Ni4ErB in P6/mmm, no. 191 by DFT-r2SCAN -> 400–700 nm absorption cross section per volume of a sphere in water in the small-particle limit 16 μm²/μm³, 700–1350 nm absorption cross section per volume of a sphere in water in the small-particle limit 4.5 μm²/μm³
C3H13Cl2N3OPt in P-1, no. 2 by r2SCAN+rVV10 -> atomic volume 9.7 Å3/atom; vs experimental value: volume = 10.12 Å³/atom (200 K, diffraction)